| crystal | symmetry | system | method | remark | result | measured |
|---|---|---|---|---|---|---|
| Pd1 Sr1 Te1 | P-6m2 | - | rev-vdW-DF2 | - | formation energy -1.07 eV per atom | - |
| Ag1 La1 Mo2 O8 | I-4 | - | r²SCAN+rVV10 | - | volume 13.7 Å³ per atom | - |
| Sn2PbSi5 | P-42m | -1.5% uniaxial strain along [001] | PBEsol | - | volume 25.4 Å³ per atom | - |
| MnPd5 | P-62m | +6.75% shear strain between [1-100] and [11-20] | r2SCAN | not the ground state | density of states within about 0.2 eV of the Fermi level 0.902 states/eV per atom; spin polarisation near the Fermi level -28.83 %; largest spin moment on one atom 4.213 μB | - |
| NbNi2 | Immm | - | AM05 | - | density of states within about 0.2 eV of the Fermi level 0.722 states/eV per atom; mean Fermi velocity 3.933 10⁵ m/s | - |
| Cu3 Li1 | Pmm2 | on the lattice of PdCu3 | WC | - | computed band gap 0.00 eV | - |
| cubic CaF2 | - | -0.75% uniaxial strain along [111] | PBEsol | - | volume 13.3 Å³ per atom | unstrained CaF2 (Fm-3m): volume 13.59 Å³/atom (diffraction) |
| CdZn3Se4 | Pm | on the lattice of MgZn3Se4 | evGW@r²SCAN | - | computed smallest direct gap 2.626 eV | CdZn3Se4 (alloy, F-43m): band gap 2.46 eV (film, 15 K, photoluminescence) |
| Hf3 Te2 | I4/mmm | +0.75% biaxial strain in the (001) plane | rVV10 | - | volume 25.9 Å³ per atom | - |
| B2 C1 Te1 | I-42d | - | PET-OMat-S (machine-learned potential) | - | volume 11.6 Å³ per atom | - |
| θ-Al2O3 | - | +0.8% uniaxial strain along [100] | r2SCAN | - | energy relative to the unstrained cell 0.351 meV/atom; uniaxial stress, positive in tension 1.733 GPa | - |
| Hf2 O8 Pb1 Sn1 | C2 | - | r2SCAN | - | density 9.626 g/cm³; mean distance to the nearest neighbour 2.055 Å; lattice constant a 7.039 Å; lattice constant b 10.62 Å; lattice constant c 5.123 Å; β of the conventional cell 133.1 ° | - |
| Sb2 Sc3 Te1 | P-3m1 | - | SevenNet-0 (machine-learned potential) | - | formation energy -1.10 eV per atom | - |
| MgAu2O4 | I41/a | - | r²SCAN50 | - | computed smallest direct gap 6.174 eV | - |
| Cl4 Cs2 O2 Os1 | C2/m | - | HSE06 | - | computed smallest direct gap 3.436 eV | - |
| Heusler ZrPd2Al | Fm-3m | +3% biaxial strain in the (001) plane, other dimensions held | r2SCAN | - | density of states within about 0.2 eV of the Fermi level 0.669 states/eV per atom; mean Fermi velocity 4.117 10⁵ m/s; energy relative to the unstrained cell 28.71 meV/atom; mean in-plane stress, positive in tension 8.676 GPa | - |
| Hf2 S4 Te2 Zr1 | P3m1 | at 4 GPa | SCAN+rVV10 | - | volume 22.7 Å³ per atom | - |
| Al2 Ru1 | P4/mmm | - | r²SCAN+SOC | - | volume 16.7 Å³ per atom | - |
| Br4 Fr2 I1 Sb1 | I4mm | - | r2SCAN | - | formation energy -1.44 eV per atom | - |
| Rh2Sn3Pb | Fmm2 | - | r2SCAN | - | lowest optical phonon at the zone centre (negative if imaginary) 81.47 cm⁻¹ | - |
| Hf3InN4 | Pm-3m | - | r2SCAN | - | volume 12.0 Å³ per atom | - |
| YIn2Al | P4/mmm | - | vdW-DF2 | - | volume 25.5 Å³ per atom | - |
| As2 Ga3 In3 P2 Sb2 | Cm | - | r2SCAN | - | density 5.264 g/cm³; mean distance to the nearest neighbour 2.498 Å; lattice constant a 15.74 Å; lattice constant b 4.211 Å; lattice constant c 9.974 Å; β of the conventional cell 105.6 ° | - |
| As1 Ga5 N2 P2 | R3m | - | r2SCAN | - | formation energy -0.27 eV per atom | - |
| matlockite PbFCl | - | - | r²SCAN+SOC | - | volume 20.4 Å³ per atom | volume 20.31 Å³/atom (diffraction) |
| Ge1 O8 Si1 Sr4 | F222 | - | B3LYP | - | computed smallest direct gap 5.680 eV | - |
| H2 S1 Zr1 | R3m | - | HSEsol | - | computed band gap 0.64 eV | - |
| Ca2 N4 Ti1 Zr1 | P4mm | - | PBEsol | without LO-TO splitting | highest zone-center phonon frequency 821 cm⁻¹ | - |
| Ba2 Ga1 Ni3 | Pmm2 | - | PBEsol | - | elastic Debye temperature 212.9 K | - |
| Al2 In1 N5 Sc2 | R-3m | - | PBEsol | - | lowest optical phonon at the zone centre (negative if imaginary) 99.69 cm⁻¹; mean electronic relative permittivity 8.589; mean lattice thermal conductivity at 300 K 11.10 W/(m K); lattice thermal conductivity across the c axis at 300 K 13.56 W/(m K); lattice thermal conductivity along the c axis at 300 K 6.173 W/(m K); mean lattice thermal conductivity at 300 K with a single isotope of each element 11.11 W/(m K) | - |
| In3AlP3Sb | R3m | - | SG4 | - | hole mass (harmonic mean over directions) 0.154 m_e | - |
| AuMnS2 | R-3m | - | SevenNet-l3i5 (machine-learned potential) | - | volume 17.9 Å³ per atom | - |